Crystal & Space group & Case & Theory & Remark & Volume [Å³ per atom] & lab value \\
\hline
Pd7V & Fm-3m & - & HISS & - & 15.2 & - \\
GaIn3Pd6Tl2 & Cmmm & - & HSE06 hybrid DFT & - & 17.6 & - \\
LaAg2InO4 & P-3m1 & - & DFT-LDA & - & 16.7 & - \\
AgO2Sc & P6_3/mmc & under biaxial strain of -1% in the (0001) plane & PET-OMAD-S (machine-learned potential) & - & 13.3 & - \\
dihafnium selenide & P6_3/mmc & - & HSE06 hybrid DFT & - & 20.9 & - \\
CuGaIrPd & F-43m & pressurized to 10 GPa & optPBE-vdW & - & 13.4 & - \\
Ba3CaF6Sr2 & C2/m & - & HSE06 hybrid DFT & - & 27.9 & - \\
F6LiRb2Sc & Fm-3m & - & r2SCAN meta-GGA & - & 14.3 & - \\
NiRu2W & I4/mmm & - & DFT (PBEsol) & - & 13.3 & - \\
InNTi3 & Pm-3m & uniaxial [001] strain of +4.5% & MACE-MPA-0 (machine-learned potential) & - & 15.2 & - \\
Ag2CuZn & C2/m & - & DFT (PBEsol) & - & 14.7 & - \\
Lu2Se3 & C2/c & - & HSE06 hybrid DFT & - & 27.3 & - \\
Al3GaMo4Zr4 & Amm2 & under biaxial strain of -1.2% in the (001) plane & DFT (PBEsol) & - & 17.4 & - \\
CGe2 & I-4m2 & - & rSCAN & - & 15.1 & - \\
HfNb2O7 & Pa-3 & - & DFT (PBEsol) & - & 19.5 & - \\
Sr3In2SnGe & Imm2 & - & r2SCAN+SOC & - & 32.4 & - \\
C2Ge6PbSi7 & Imm2 & uniaxial [001] strain of -0.8% & MACE-MPA-0 (machine-learned potential) & - & 19.5 & - \\
AlSb & P42/mnm & - & PET-OMat-S (machine-learned potential) & - & 31.9 & AlSb (F-43m): volume 28.86 Å³/atom (diffraction) \\
elemental nitrogen & C2/c & uniaxial [001] strain of +1% & rev-vdW-DF2 & doubtful & 21.2 & - \\
rubidium iodate & Pmn2_1 & - & r2SCAN meta-GGA & - & 18.5 & RbIO3 (Pm-3m): volume 18.47 Å³/atom (diffraction) \\
MnNiTaTi & F-43m & under biaxial strain of -0.5% in the (001) plane & r2SCAN meta-GGA & - & 13.6 & - \\
MgZnCd2Te4 & Pm & - & LDA+U & - & 31.2 & - \\
NiPdReSe6 & P312 & - & r2SCAN+rVV10 & - & 19.7 & - \\
CaCO3 & Imm2 & - & DFT (PBEsol) & - & 11.7 & CaCO3 (R-3c): volume 12.29 Å³/atom (298 K, diffraction) \\
Al2SiZr & I-4m2 & - & r2SCAN meta-GGA & - & 16.4 & - \\
Al6CoGe2 & P-62m & - & DFT (PBEsol) & - & 15.7 & - \\
SSe3Zn4 & P3m1 & pressurized to 6 GPa & Stillinger-Weber (force field) & - & 20.6 & - \\
titanium monoarsenide & P6_3/mmc & uniaxial [11-20] strain of +3% & DFT (PBEsol) & - & 17.0 & - \\
RbSnInCl6 & P312 & - & DFT (PBEsol) & - & 33.3 & - \\
scheelite-type SrMoO4 & I41/a & +3% biaxial strain in the (100) plane & r2SCAN+rVV10 & - & 14.8 & unstrained SrMoO4 (I41/a): volume 14.71 Å³/atom (diffraction) \\
Rh2CdHg3 & Cmmm & +1.5% uniaxial strain along [010] & HSE06 hybrid DFT & - & 18.0 & - \\
As3Cu4Mg4P & I4mm & - & DFT (PBEsol) & - & 15.9 & - \\